Simulation summary

orthorhombic ordered MoS1.5Te0.5 (Pmc2_1, No. 26), 2D sheet, 2 layers
functional: rVV10
remark: doubtful
CBM depth below vacuum: 5.7 eV

15R-ZnS (R3m)
functional: r²SCAN
mean atomic volume: 20 Å³ per atom
experimental value: volume 19.85 Å³/atom (15-layer polytype, diffraction)

AlB2-type hafnium diboride (11-20) surface (P6/mmm, No. 191), 7.8 Å film
functional: r²SCAN
specific surface energy: 3.8 J/m²

trigonal ZnCd2MgSe4 (11-20) surface (P3m1, No. 156), 6.3 Å film
functional: GGA-PBEsol
IP: 5.9 eV

rhombohedral AlPrH6 (11-20) surface (R-3m, No. 166), 15.7 Å film
functional: GGA-PBEsol
largest local spin magnetic moment μ_spin: 1.846 μB

monoclinic Ir2O2F3 (001) surface (C2/c, No. 15), 10.8 Å film
functional: GGA-PBEsol
work function Φ: 6.3 eV

InNbZr2, (110)-oriented slab, about 12 Å thick
functional: rev-vdW-DF2
theoretical band gap E_g: 0.0 eV

calcium triphosphide (CaP3), (110)-oriented slab, about 11 Å thick, with As for the outermost P
functional: rMS-RPBEl
mean density of states in a window of roughly ±0.2 eV centred on E_F: 0.424 states/eV per atom